Relaxed structures from a DFT study of interstitial Ar in Si2CN4 (Aea2)

They can include metastable forms and reference structures, such as a clean host or a free molecule. Learned potentials proposed many of the starting structures, and made any amorphous part.

A periodic cell (ArC24N96Si48, charge -4), relaxed in r2SCAN:
169
Lattice="0 -13.9259 0 0 0 -14.5487 10.9346 -6.963 -7.2743" pbc="T T T"
N 10.752 -8.176 -21.579
N 10.277 -17.121 -21.067
Si 7.7 -18.075 -19.396
Si 10.45 -16.761 -19.386
Si 8.716 -9.811 -19.393
N 10.777 -15.117 -19.162
C 10.895 -13.917 -19.171
N 8.29 -8.185 -19.18
C 8.181 -6.986 -19.194
N 8.064 -5.786 -19.168
N 8.926 -17.127 -18.653
N 6.183 -17.731 -18.642
N 7.51 -10.787 -18.641
N 10.227 -10.123 -18.641
Si 8.768 -16.792 -16.953
Si 4.939 -9.831 -16.979
Si 6.047 -4.182 -16.953
Si 7.68 -11.118 -16.939
Si 10.351 -9.745 -16.943
N 10.641 -8.103 -16.768
C 5.472 -7.006 -16.756
C 10.876 -6.927 -16.784
N 5.65 -5.816 -16.752
N 8.352 -15.153 -16.742
C 8.215 -13.954 -16.744
N 8.053 -12.757 -16.717
N 5.269 -8.195 -16.728
N 10.285 -17.127 -16.263
N 7.559 -17.775 -16.221
N 6.143 -10.793 -16.229
N 3.434 -10.224 -16.245
N 8.833 -10.095 -16.199
N 4.787 -3.239 -16.229
Si 10.557 -16.646 -14.601
Si 3.275 -9.819 -14.575
Si 2.188 -4.157 -14.565
Si 7.752 -18.172 -14.505
Si 4.947 -16.774 -14.547
Si 0.571 -11.125 -14.521
Si 5.979 -11.116 -14.535
Si 8.659 -9.673 -14.477
N 2.796 -8.198 -14.515
C 2.662 -7.002 -14.532
N 2.502 -5.809 -14.509
N 5.145 -15.108 -14.353
C 5.353 -13.923 -14.357
N 0.185 -12.757 -14.263
N 5.523 -12.732 -14.316
C 0.003 -0.021 -14.312
N 8.02 -5.833 -14.166
N 8.24 -8.145 -14.079
N 8.986 -17.077 -13.85
N 6.223 -17.61 -13.827
N 2.079 -10.769 -13.781
N 7.5 -10.848 -13.812
N 10.213 -10.227 -13.821
N 4.756 -10.147 -13.811
N 0.684 -3.792 -13.784
N 3.426 -3.251 -13.793
C 7.665 -7.016 -13.712
C 6.43 -7.05 -12.602
N 5.96 -8.233 -12.285
Si 8.806 -16.741 -12.181
Si 10.374 -9.845 -12.175
Si 5.078 -9.6 -12.16
Si 6.105 -4.282 -12.204
Si 7.623 -11.136 -12.127
Si 2.337 -11.042 -12.079
N 6 -5.916 -12.096
Si 0.526 -4.135 -12.087
Si 3.292 -2.893 -12.099
N 2.964 -15.132 -11.884
N 8.542 -15.098 -11.875
C 2.851 -13.921 -11.886
C 8.258 -13.928 -11.876
N 10.779 -8.22 -11.872
N 0.053 -5.752 -11.875
N 7.969 -12.761 -11.784
N 2.738 -12.711 -11.848
Ar 3.151 -6.832 -11.75
N 7.56 -17.633 -11.384
N 10.296 -17.156 -11.38
N 6.111 -10.788 -11.368
N 0.764 -10.739 -11.393
N 8.876 -10.194 -11.374
N 3.474 -9.938 -11.363
N 4.811 -3.328 -11.401
N 2.044 -3.832 -11.341
Si 7.705 -18.058 -9.743
Si 4.943 -16.81 -9.747
Si 10.438 -16.779 -9.716
Si 0.588 -11.1 -9.712
Si 5.925 -11.098 -9.704
Si 8.702 -9.801 -9.72
N 5.303 -15.141 -9.56
Si 3.204 -9.561 -9.63
Si 2.164 -4.264 -9.621
N 10.823 -15.147 -9.454
C 5.431 -13.94 -9.495
N 0.184 -12.715 -9.503
C 8.22 -6.964 -9.501
N 8.104 -5.763 -9.47
N 5.562 -12.741 -9.37
N 8.367 -8.162 -9.446
N 2.394 -5.814 -9.152
N 2.65 -8.132 -9.057
N 6.201 -17.704 -8.957
N 2.117 -10.829 -8.995
N 7.476 -10.754 -8.957
N 0.667 -3.67 -8.958
N 3.445 -3.237 -8.965
N 8.927 -17.115 -8.95
N 10.218 -10.173 -8.948
N 4.771 -10.062 -8.943
C 2.055 -7.003 -8.718
C 0.785 -7.044 -7.644
Si 8.77 -16.763 -7.279
Si 2.224 -11.137 -7.313
Si 7.647 -11.117 -7.292
Si 4.924 -9.774 -7.27
Si 10.389 -9.813 -7.274
N 0.335 -8.223 -7.295
Si 0.51 -4.274 -7.336
Si 6.031 -4.159 -7.295
Si 3.268 -2.871 -7.298
N 0.291 -5.907 -7.191
N 2.979 -15.146 -7.051
C 2.802 -13.953 -7.065
C 8.218 -13.938 -7.058
N 8.406 -15.128 -7.021
N 2.648 -12.759 -7.011
N 8.032 -12.748 -7.035
C 5.503 -6.981 -7.012
N 5.713 -5.794 -7.032
N 5.325 -8.168 -6.902
N 7.539 -17.707 -6.524
N 0.712 -10.838 -6.547
N 6.147 -10.768 -6.524
N 3.432 -10.181 -6.516
N 8.876 -10.17 -6.526
N 2.026 -3.769 -6.529
N 4.795 -3.23 -6.53
Si 4.941 -16.803 -4.856
Si 0.546 -11.178 -4.887
Si 6 -11.138 -4.852
Si 3.257 -9.823 -4.855
Si 2.18 -4.178 -4.886
N 5.297 -15.164 -4.601
C 5.464 -13.97 -4.635
N 5.631 -12.776 -4.613
N 2.882 -8.199 -4.558
C 2.717 -7.004 -4.62
N 2.574 -5.807 -4.597
C 0.003 -0.064 -4.621
N 0.19 -12.798 -4.549
N 2.059 -10.814 -4.108
N 4.78 -10.179 -4.107
N 0.678 -3.818 -4.111
N 3.428 -3.245 -4.111
Si 2.202 -11.157 -2.436
Si 0.513 -4.152 -2.443
Si 3.285 -2.872 -2.442
N 2.958 -15.156 -2.215
C 2.741 -13.974 -2.212
N 2.522 -12.791 -2.152
C 0.02 -6.986 -2.211
N 0.154 -5.787 -2.172
N 0.71 -10.775 -1.657
N 2.015 -3.756 -1.685

A periodic cell (ArC24N96Si48, charge -4), relaxed in r2SCAN with forces of up to 0.12 eV/Å left:
169
Lattice="0 -13.9259 0 0 0 -14.5487 10.9346 -6.963 -7.2743" pbc="T T T"
N 10.219 -17.146 -21.086
Si 7.659 -18.064 -19.402
Si 10.406 -16.781 -19.424
Si 8.787 -9.727 -19.382
N 10.753 -15.143 -19.173
C 10.924 -13.951 -19.17
C 8.218 -6.937 -18.995
N 7.98 -5.753 -18.995
N 8.436 -8.123 -18.927
N 8.879 -17.099 -18.655
N 7.531 -10.708 -18.668
N 10.274 -10.176 -18.637
Si 8.739 -16.758 -16.977
Si 7.681 -11.088 -16.995
Si 4.92 -9.795 -17.002
Si 10.45 -9.822 -16.972
Si 5.989 -4.13 -16.989
C 8.203 -13.928 -16.765
N 8.015 -12.737 -16.776
N 5.303 -8.155 -16.789
C 5.454 -6.959 -16.791
N 8.385 -15.119 -16.7
N 10.831 -8.202 -16.679
N 5.605 -5.763 -16.745
N 3.416 -10.152 -16.253
N 4.769 -3.17 -16.256
N 7.503 -17.705 -16.231
N 10.244 -17.133 -16.224
N 6.168 -10.722 -16.244
N 8.923 -10.174 -16.225
Si 4.896 -16.732 -14.574
Si 6.011 -11.082 -14.56
Si 3.269 -9.768 -14.574
Si 8.77 -9.776 -14.551
Si 2.188 -4.137 -14.567
Si 7.642 -18.057 -14.545
Si 10.416 -16.8 -14.535
Si 0.54 -11.218 -14.512
C 5.455 -13.905 -14.36
N 3.035 -8.114 -14.393
N 8.362 -8.146 -14.361
C 2.815 -6.934 -14.388
N 10.819 -15.158 -14.314
N 5.277 -15.096 -14.347
N 5.657 -12.717 -14.341
C 8.188 -6.954 -14.343
N 7.986 -5.766 -14.296
N 2.626 -5.749 -14.334
N 0.364 -12.792 -14.103
N 0.197 -1.187 -14.028
N 6.124 -17.681 -13.83
N 8.881 -17.106 -13.818
N 7.527 -10.724 -13.818
N 2.028 -10.617 -13.816
N 4.79 -10.13 -13.816
N 10.281 -10.111 -13.804
N 0.66 -3.895 -13.833
N 3.413 -3.186 -13.836
C 0.728 -13.97 -13.657
C 1.942 -13.999 -12.534
N 2.378 -15.175 -12.157
Si 2.163 -11.249 -12.207
Si 3.116 -2.691 -12.177
Si 8.727 -16.721 -12.138
N 2.426 -12.869 -12.063
Si 7.664 -11.084 -12.13
Si 4.888 -9.771 -12.128
Si 10.405 -9.673 -12.094
Si 0.552 -4.175 -12.15
Si 5.928 -4.062 -12.14
N 8.391 -15.081 -11.965
C 8.126 -13.91 -11.963
N 7.844 -12.743 -11.92
N 5.148 -8.101 -11.882
C 5.365 -6.91 -11.906
N 5.552 -5.714 -11.893
N 10.67 -8.095 -11.775
N 0.15 -5.796 -11.82
N 10.918 -19.736 -11.696
N 7.432 -17.582 -11.425
N 10.246 -17.014 -11.39
N 0.682 -10.746 -11.369
N 6.16 -10.664 -11.38
N 3.401 -10.259 -11.393
N 8.935 -10.271 -11.387
N 2.066 -3.868 -11.383
N 4.708 -3.065 -11.427
C 10.303 -6.915 -11.338
C 9.019 -6.844 -10.321
N 8.576 -5.646 -10.03
N 8.491 -7.963 -9.875
Si 7.786 -18.166 -9.815
Si 8.806 -9.575 -9.789
Si 4.968 -16.74 -9.742
Si 10.394 -16.737 -9.692
Si 0.52 -11.144 -9.721
Si 6.067 -11.05 -9.703
Si 3.239 -9.878 -9.732
Si 2.235 -4.2 -9.721
C 5.557 -13.909 -9.461
C 10.909 -13.892 -9.462
N 2.847 -8.235 -9.5
C 2.724 -7.035 -9.487
C 0.01 -0.04 -9.465
N 5.324 -15.098 -9.399
N 10.795 -15.095 -9.392
N 0.097 -12.763 -9.449
N 5.812 -12.726 -9.45
N 2.593 -5.835 -9.409
N 6.192 -17.772 -9.02
N 8.855 -17.046 -8.964
N 7.552 -10.556 -8.964
N 4.756 -10.191 -8.954
N 3.455 -3.225 -8.968
N 2.021 -10.808 -8.933
N 10.278 -10.026 -8.914
N 0.719 -3.84 -8.944
Si 8.727 -16.718 -7.294
Si 2.164 -11.168 -7.252
Si 7.757 -10.975 -7.314
Si 4.909 -9.794 -7.29
Ar 8.389 -6.821 -7.253
Si 0.532 -4.16 -7.259
Si 6.007 -4.149 -7.337
Si 3.269 -2.866 -7.3
Si 10.533 -9.588 -7.223
C 2.705 -13.985 -7.052
C 8.249 -13.85 -7.075
N 8.129 -12.643 -7.096
C 5.357 -6.944 -7.068
N 2.845 -15.181 -7.04
N 8.366 -15.057 -6.997
N 2.591 -12.786 -7.021
N 5.171 -8.136 -7.045
C 0.003 -6.994 -7.043
N 0.121 -5.792 -6.995
N 5.521 -5.75 -7.018
N 6.199 -10.687 -6.551
N 4.799 -3.163 -6.564
N 7.499 -17.7 -6.531
N 0.656 -10.832 -6.494
N 3.405 -10.199 -6.524
N 8.94 -10.002 -6.512
N 2.069 -3.85 -6.535
Si 4.931 -16.743 -4.886
Si 6.029 -11.078 -4.887
Si 0.422 -11.26 -4.778
Si 3.215 -9.845 -4.848
Si 2.185 -4.161 -4.843
C 5.487 -13.915 -4.676
N 5.693 -12.727 -4.671
N 5.29 -15.105 -4.627
N 2.869 -8.197 -4.608
C 2.703 -7.001 -4.613
N 2.544 -5.804 -4.563
N 6.147 -17.685 -4.112
N 2.002 -10.801 -4.098
N 4.766 -10.172 -4.126
N 0.698 -3.75 -4.109
N 3.433 -3.202 -4.13
Si 3.248 -2.825 -2.455
Si 2.158 -11.13 -2.418
Si 0.487 -4.077 -2.421
N 2.905 -15.123 -2.223
C 2.723 -13.932 -2.199
N 0.092 -5.726 -2.201
N 2.595 -12.737 -2.117
N 0.661 -10.768 -1.66
N 2.042 -3.788 -1.701

A periodic cell (ArC12N48Si24, charge -2), relaxed in r2SCAN with forces of up to 0.21 eV/Å left:
85
Lattice="10.9346 0 0 5.4673 -6.963 -7.2743 5.4673 6.963 -7.2743" pbc="T T T"
C 16.289 0.055 -14.356
C 10.933 0.018 -14.28
N 13.915 -1.162 -11.882
N 19.316 -1.175 -11.94
C 13.766 0.043 -11.886
C 19.131 0.013 -11.901
N 13.62 1.247 -11.848
N 18.952 1.202 -11.802
Si 7.629 -4.141 -9.71
Si 10.381 -2.809 -9.696
Si 15.857 -2.814 -9.713
Si 11.501 2.835 -9.699
Si 16.912 2.841 -9.715
Si 8.741 4.157 -9.717
Si 14.205 4.209 -9.664
Si 13.152 -4.088 -9.631
N 16.303 -1.177 -9.612
C 10.905 0.015 -9.481
C 16.415 0.02 -9.514
N 11.121 1.199 -9.502
N 10.663 -1.165 -9.422
N 16.551 1.214 -9.387
N 8.887 -3.241 -8.963
N 13.011 3.17 -8.951
N 7.487 3.252 -8.969
N 10.249 3.776 -8.956
N 17.07 -3.756 -8.92
N 11.614 -3.737 -8.94
N 14.338 -3.063 -8.915
N 15.727 3.829 -8.94
Si 11.44 -4.104 -7.261
Si 8.712 -2.827 -7.306
N 8.225 -1.205 -7.272
C 8.138 -0.005 -7.32
N 8.044 1.195 -7.296
Si 7.669 2.838 -7.315
Si 15.872 4.145 -7.257
Si 10.398 4.17 -7.281
Si 5.961 -4.101 -7.243
Si 14.113 -2.636 -7.197
Si 13.13 2.725 -7.243
N 10.646 5.827 -7.082
N 5.596 -5.744 -6.969
N 10.967 -5.714 -7.03
N 5.339 5.779 -6.98
N 13.386 1.146 -6.917
N 13.648 -1.145 -6.773
N 7.5 -3.76 -6.508
N 12.979 -3.848 -6.542
N 10.202 -3.146 -6.539
N 15.691 -3.11 -6.517
N 6.176 3.178 -6.512
N 11.64 3.309 -6.537
N 8.883 3.767 -6.52
N 14.372 3.754 -6.524
C 13.055 -0.022 -6.427
C 11.841 -0.06 -5.313
N 11.391 -1.248 -4.978
Si 13.114 -4.135 -4.859
Si 10.549 -2.635 -4.897
Si 11.52 2.702 -4.914
Si 14.194 4.144 -4.864
Si 7.745 -4.064 -4.825
Si 4.936 -2.795 -4.845
N 11.396 1.071 -4.811
Si 6.003 2.838 -4.829
Si 8.765 4.125 -4.833
C 5.434 0.026 -4.58
Ar 8.609 0.159 -4.624
N 5.586 1.224 -4.555
N 5.304 -1.17 -4.524
N 11.595 -3.81 -4.108
N 6.192 -3.747 -4.1
N 3.43 -3.196 -4.101
N 8.936 -3.004 -4.1
N 7.515 3.192 -4.062
N 12.977 3.234 -4.082
N 10.25 3.662 -4.093
N 4.79 3.825 -4.105
N 2.972 -1.169 -2.18
C 2.712 0.007 -2.208
N 2.468 1.184 -2.159
N 8.337 -1.15 -1.92
C 8.18 0.051 -1.945
N 8.019 1.25 -1.937

A periodic cell (ArC12N48Si24, charge -3, atomic moments summing to 0.5 μB), relaxed in r2SCAN with forces of up to 0.18 eV/Å left:
85
Lattice="10.9346 0 0 5.4673 -6.963 -7.2743 5.4673 6.963 -7.2743" pbc="T T T"
C 10.926 0.054 -14.259
N 19.221 -1.185 -11.882
C 19.095 0.014 -11.896
C 13.693 0.062 -11.895
N 13.557 1.266 -11.883
N 13.816 -1.144 -11.835
N 18.981 1.214 -11.834
Si 7.661 -4.229 -9.693
Si 10.372 -2.792 -9.711
Si 15.853 -2.802 -9.698
Si 11.469 2.854 -9.703
Si 16.894 2.891 -9.674
Si 8.722 4.25 -9.697
Si 13.109 -4.229 -9.638
Si 14.114 4.365 -9.597
N 10.607 -1.135 -9.49
N 16.183 -1.14 -9.48
C 10.892 0.032 -9.529
C 16.344 0.057 -9.453
N 11.169 1.201 -9.518
N 16.499 1.253 -9.364
N 11.613 -3.658 -8.958
N 8.872 -3.201 -8.979
N 14.348 -3.183 -8.956
N 13.001 3.137 -8.975
N 7.486 3.247 -8.971
N 10.209 3.731 -8.966
N 17.087 -3.726 -8.942
N 15.695 3.897 -8.942
N 11.315 5.703 -7.371
Si 11.482 -4.279 -7.332
Si 6.002 -4.095 -7.273
Si 8.764 -2.827 -7.313
Si 14.171 -2.823 -7.285
C 8.296 0.051 -7.252
Si 13.128 2.838 -7.29
Si 7.723 2.907 -7.31
Si 15.87 4.203 -7.264
Si 10.526 4.283 -7.339
N 11.266 -5.907 -7.192
N 8.491 -1.141 -7.214
N 8.106 1.244 -7.213
N 13.802 -1.182 -7.081
C 13.662 0.014 -7.065
N 5.623 -5.714 -6.95
N 13.526 1.21 -6.999
N 5.292 5.824 -6.92
N 12.96 -3.752 -6.507
N 7.494 -3.674 -6.505
N 10.229 -3.285 -6.526
N 15.7 -3.136 -6.531
N 11.611 3.14 -6.529
N 6.19 3.231 -6.535
N 14.365 3.781 -6.517
N 8.942 3.872 -6.541
Si 4.9 -2.781 -4.851
Si 10.4 -2.822 -4.873
Si 11.466 2.816 -4.86
Si 5.997 2.862 -4.858
Si 8.732 4.17 -4.857
Si 14.175 4.153 -4.851
Si 13.113 -4.12 -4.844
Si 7.694 -4.044 -4.827
N 10.969 -1.222 -4.769
C 11.061 -0.021 -4.678
C 5.316 0.069 -4.653
N 5.448 1.269 -4.662
N 5.226 -1.133 -4.627
N 11.12 1.179 -4.568
Ar 8.192 0.019 -4.479
N 11.586 -3.8 -4.088
N 6.154 -3.719 -4.108
N 3.397 -3.152 -4.111
N 8.873 -3.029 -4.057
N 7.523 3.152 -4.092
N 12.975 3.175 -4.104
N 10.248 3.798 -4.102
N 4.783 3.852 -4.126
C 2.736 0.017 -2.529
N 2.949 -1.141 -2.03
N 2.459 1.162 -2.024
N 7.891 1.186 -1.895
N 8.163 -1.128 -1.806
C 7.554 -0.008 -1.461
C 6.289 -0.069 -0.402

A periodic cell (ArC24N96Si48), relaxed in r2SCAN:
169
Lattice="0 -13.9259 0 0 0 -14.5487 10.9346 -6.963 -7.2743" pbc="T T T"
N 10.815 -8.175 -21.554
N 10.248 -17.118 -21.07
Si 7.664 -18.071 -19.397
Si 10.396 -16.747 -19.398
Si 8.731 -9.774 -19.399
C 10.789 -13.902 -19.161
C 8.182 -6.963 -19.168
N 10.705 -15.104 -19.138
N 10.89 -12.699 -19.124
N 8.327 -8.158 -19.142
N 8.035 -5.768 -19.136
N 10.257 -10.09 -18.652
N 8.888 -17.116 -18.644
N 7.525 -10.758 -18.649
Si 8.729 -16.741 -16.972
Si 7.675 -11.106 -16.971
Si 4.941 -9.798 -16.985
Si 10.397 -9.758 -16.97
Si 5.998 -4.154 -16.973
C 10.928 -20.869 -16.726
N 8.354 -15.117 -16.709
C 8.2 -13.922 -16.73
N 8.046 -12.728 -16.69
N 5.276 -8.167 -16.706
N 10.77 -8.137 -16.682
C 5.468 -6.977 -16.745
N 5.661 -5.787 -16.725
N 7.51 -17.704 -16.222
N 10.251 -17.086 -16.225
N 6.162 -10.746 -16.224
N 3.447 -10.212 -16.242
N 8.883 -10.128 -16.226
N 4.768 -3.203 -16.217
Si 3.26 -9.794 -14.589
N 2.807 -8.171 -14.565
C 2.728 -6.971 -14.622
N 2.649 -5.769 -14.585
Si 2.2 -4.144 -14.592
Si 7.668 -18.064 -14.548
Si 4.921 -16.751 -14.542
Si 10.403 -16.734 -14.547
Si 0.542 -11.111 -14.542
Si 5.986 -11.101 -14.549
Si 8.717 -9.774 -14.549
N 5.269 -15.115 -14.288
N 10.767 -15.109 -14.271
C 0.032 -13.941 -14.314
C 5.431 -13.92 -14.315
C 10.914 -13.912 -14.296
N 0.187 -12.745 -14.288
N 5.59 -12.724 -14.285
N 8.338 -8.152 -14.283
C 8.187 -6.957 -14.313
N 8.035 -5.762 -14.283
N 6.153 -17.703 -13.795
N 8.89 -17.102 -13.8
N 2.055 -10.737 -13.787
N 7.501 -10.747 -13.798
N 4.77 -10.113 -13.8
N 10.231 -10.124 -13.798
N 0.692 -3.825 -13.8
N 3.408 -3.206 -13.786
Si 8.737 -16.745 -12.123
Si 2.225 -11.089 -12.108
Si 7.667 -11.117 -12.124
Si 4.964 -9.779 -12.117
Si 10.387 -9.772 -12.124
Si 0.498 -4.155 -12.115
Si 6.009 -4.15 -12.123
Si 3.24 -2.85 -12.108
C 10.931 -20.884 -11.887
N 8.37 -15.121 -11.86
C 2.734 -13.931 -11.872
C 8.22 -13.927 -11.893
N 8.075 -12.731 -11.867
N 5.512 -8.199 -11.856
C 5.626 -6.997 -11.889
Ar 2.752 -6.946 -11.904
N 5.722 -5.797 -11.863
N 2.859 -15.135 -11.846
N 2.61 -12.728 -11.842
N 10.769 -8.152 -11.848
N 7.513 -17.697 -11.368
N 10.249 -17.107 -11.373
N 6.14 -10.806 -11.378
N 0.701 -10.725 -11.371
N 3.428 -10.075 -11.355
N 8.871 -10.131 -11.375
N 2.034 -3.857 -11.354
N 4.763 -3.216 -11.371
Si 7.671 -18.073 -9.696
Si 4.927 -16.767 -9.698
Si 10.403 -16.74 -9.698
Si 0.536 -11.091 -9.697
Si 6 -11.136 -9.695
Si 3.279 -9.758 -9.659
Si 8.722 -9.784 -9.696
Si 2.183 -4.172 -9.657
N 10.755 -15.108 -9.455
C 5.469 -13.95 -9.454
C 10.933 -13.916 -9.473
C 8.2 -6.966 -9.455
N 5.311 -15.145 -9.442
N 5.628 -12.757 -9.405
N 0.151 -12.712 -9.433
N 8.351 -8.161 -9.415
N 8.05 -5.77 -9.434
N 2.935 -8.155 -9.204
C 2.729 -6.965 -9.209
N 2.523 -5.774 -9.197
N 6.149 -17.73 -8.95
N 7.513 -10.763 -8.952
N 2.054 -10.749 -8.951
N 3.409 -3.182 -8.951
N 8.89 -17.108 -8.947
N 4.796 -10.154 -8.945
N 10.234 -10.145 -8.949
N 0.666 -3.775 -8.943
Si 8.734 -16.752 -7.272
Si 2.205 -11.107 -7.273
Si 7.68 -11.117 -7.275
Si 4.953 -9.794 -7.268
Si 10.413 -9.796 -7.274
Si 5.997 -4.157 -7.272
Si 0.51 -4.134 -7.267
Si 3.26 -2.822 -7.273
N 2.895 -15.121 -7.008
N 8.371 -15.127 -7.002
C 2.733 -13.927 -7.039
C 8.214 -13.933 -7.036
N 2.571 -12.733 -7.009
N 8.058 -12.739 -7.009
N 5.34 -8.174 -6.988
C 5.485 -6.978 -7.023
N 0.123 -5.753 -6.984
N 5.632 -5.782 -6.996
N 7.51 -17.713 -6.525
N 6.166 -10.767 -6.524
N 0.689 -10.74 -6.53
N 3.431 -10.147 -6.528
N 8.896 -10.146 -6.524
N 2.032 -3.78 -6.528
N 4.775 -3.189 -6.53
Si 4.932 -16.752 -4.854
Si 0.532 -11.104 -4.856
Si 3.272 -9.783 -4.855
Si 2.191 -4.146 -4.855
Si 6.01 -11.119 -4.849
N 5.307 -15.128 -4.59
C 5.468 -13.934 -4.613
N 0.158 -12.727 -4.591
N 5.629 -12.74 -4.574
N 2.892 -8.159 -4.59
C 2.731 -6.964 -4.62
N 2.57 -5.77 -4.59
N 6.151 -17.712 -4.099
N 2.048 -10.748 -4.11
N 4.791 -10.143 -4.114
N 0.67 -3.787 -4.115
N 3.416 -3.182 -4.11
Si 2.196 -11.119 -2.439
Si 0.519 -4.132 -2.438
Si 3.267 -2.814 -2.438
N 2.939 -15.114 -2.174
C 2.734 -13.929 -2.207
N 2.528 -12.745 -2.178
N 0.176 -5.761 -2.157
N 0.694 -10.735 -1.669
N 2.013 -3.718 -1.695

A periodic cell (ArC24N96Si48, charge -2), relaxed in r2SCAN with forces of up to 0.14 eV/Å left:
169
Lattice="0 -13.9259 0 0 0 -14.5487 10.9346 -6.963 -7.2743" pbc="T T T"
C 10.928 -20.862 -21.584
N 10.763 -8.13 -21.52
N 10.246 -17.081 -21.066
Si 7.705 -17.985 -19.433
Si 10.438 -16.723 -19.409
Ar 8.166 -13.871 -19.376
Si 8.705 -9.763 -19.408
C 8.206 -6.918 -19.185
N 8.085 -5.713 -19.207
N 8.328 -8.122 -19.1
N 8.912 -17.027 -18.631
N 7.514 -10.785 -18.639
N 10.225 -10.14 -18.645
Si 7.669 -11.112 -16.955
Si 4.944 -9.777 -16.994
Si 10.397 -9.788 -16.974
Si 6.006 -4.126 -16.991
Si 8.754 -16.719 -16.947
C 5.482 -6.956 -16.76
N 10.79 -8.166 -16.704
N 5.319 -8.15 -16.71
N 5.654 -5.763 -16.748
C 8.224 -13.913 -16.568
N 8.413 -15.105 -16.541
N 8.036 -12.72 -16.546
N 7.519 -17.696 -16.23
N 10.267 -17.116 -16.214
N 6.153 -10.739 -16.226
N 3.439 -10.154 -16.238
N 8.884 -10.126 -16.22
N 4.763 -3.19 -16.238
Si 7.671 -18.06 -14.553
Si 4.918 -16.751 -14.565
Si 0.516 -11.071 -14.565
Si 5.994 -11.103 -14.552
Si 3.262 -9.776 -14.566
Si 2.169 -4.159 -14.558
Si 10.428 -16.768 -14.534
Si 8.735 -9.785 -14.538
N 5.287 -15.118 -14.307
N 10.797 -15.141 -14.275
C 5.446 -13.923 -14.328
N 0.165 -12.706 -14.301
N 5.604 -12.728 -14.29
N 2.913 -8.151 -14.302
N 8.361 -8.156 -14.276
C 2.72 -6.961 -14.305
C 8.193 -6.963 -14.318
N 8.022 -5.77 -14.305
N 2.557 -5.77 -14.223
N 6.153 -17.696 -13.813
N 8.908 -17.127 -13.798
N 2.048 -10.736 -13.805
N 7.508 -10.747 -13.804
N 10.245 -10.154 -13.793
N 4.776 -10.137 -13.807
N 0.678 -3.753 -13.794
N 3.41 -3.189 -13.812
Si 8.757 -16.747 -12.117
Si 2.204 -11.104 -12.134
Si 7.67 -11.109 -12.125
Si 4.931 -9.78 -12.132
Si 10.42 -9.816 -12.101
Si 0.517 -4.128 -12.134
Si 5.999 -4.131 -12.135
Si 3.259 -2.824 -12.139
N 2.898 -15.118 -11.888
N 8.333 -15.125 -11.909
C 2.748 -13.923 -11.91
C 8.197 -13.929 -11.906
N 2.602 -12.727 -11.871
N 8.038 -12.734 -11.872
N 5.3 -8.151 -11.867
N 10.825 -8.182 -11.877
C 0.125 -6.972 -11.878
C 5.457 -6.956 -11.909
N 0.223 -5.771 -11.854
N 5.611 -5.761 -11.896
N 0.031 -8.175 -11.823
N 7.511 -17.706 -11.393
N 10.275 -17.073 -11.38
N 0.688 -10.78 -11.374
N 6.144 -10.752 -11.397
N 3.417 -10.133 -11.373
N 8.884 -10.136 -11.393
N 2.032 -3.762 -11.372
N 4.77 -3.181 -11.38
Si 7.661 -18.078 -9.712
Si 4.921 -16.739 -9.7
Si 10.401 -16.636 -9.674
Si 0.547 -11.116 -9.697
Si 6.022 -11.096 -9.709
Si 3.28 -9.788 -9.691
Si 8.739 -9.768 -9.711
Si 2.188 -4.149 -9.706
N 5.228 -15.1 -9.463
C 5.458 -13.916 -9.475
N 8.339 -8.152 -9.495
C 2.731 -6.972 -9.468
C 8.122 -6.972 -9.518
N 2.551 -5.78 -9.459
N 7.879 -5.797 -9.492
C 0.015 -0.009 -9.455
N 10.684 -15.061 -9.352
N 0.176 -12.741 -9.415
N 5.658 -12.729 -9.446
N 2.91 -8.162 -9.416
N 10.929 -12.772 -9.23
N 6.146 -17.683 -8.955
N 8.92 -17.237 -8.979
N 7.493 -10.68 -8.978
N 4.79 -10.15 -8.955
N 10.259 -10.05 -8.973
C 10.326 -13.889 -8.891
N 2.062 -10.757 -8.946
N 0.677 -3.796 -8.947
N 3.409 -3.201 -8.947
C 9.061 -13.838 -7.851
N 8.629 -12.646 -7.523
Si 8.776 -16.584 -7.381
N 8.54 -14.962 -7.411
Si 7.825 -11.245 -7.359
Si 2.237 -11.121 -7.27
Si 5.026 -9.83 -7.274
Si 10.384 -9.757 -7.288
Si 0.522 -4.157 -7.269
Si 6.043 -4.116 -7.273
Si 3.253 -2.856 -7.267
N 2.888 -15.149 -7.014
C 2.742 -13.953 -7.047
N 2.591 -12.757 -7.025
N 5.407 -8.183 -7.012
C 0.006 -6.982 -7.037
C 5.58 -6.984 -7.04
N 0.149 -5.786 -7.026
N 5.758 -5.786 -7.013
N 6.228 -10.865 -6.56
N 7.529 -17.556 -6.536
N 0.722 -10.761 -6.517
N 3.48 -10.17 -6.535
N 8.872 -10.1 -6.521
N 2.028 -3.805 -6.51
N 4.762 -3.22 -6.519
Si 4.902 -16.755 -4.85
Si 6.003 -11.139 -4.876
Si 3.287 -9.802 -4.862
Si 0.539 -11.107 -4.83
Si 2.16 -4.185 -4.823
N 5.179 -15.104 -4.599
C 5.308 -13.906 -4.601
N 0.156 -12.744 -4.586
N 2.885 -8.188 -4.618
C 2.728 -6.994 -4.634
N 2.599 -5.798 -4.618
C 0.022 -0.019 -4.617
N 5.436 -12.707 -4.534
N 6.174 -17.667 -4.111
N 2.079 -10.784 -4.111
N 4.818 -10.108 -4.127
N 0.649 -3.868 -4.068
N 3.396 -3.217 -4.094
Si 2.196 -11.112 -2.423
Si 0.434 -4.306 -2.354
Si 3.214 -2.86 -2.419
N 2.867 -15.145 -2.159
C 2.708 -13.948 -2.182
N 2.553 -12.751 -2.144
N 0.704 -10.709 -1.684
N 2.015 -3.841 -1.679
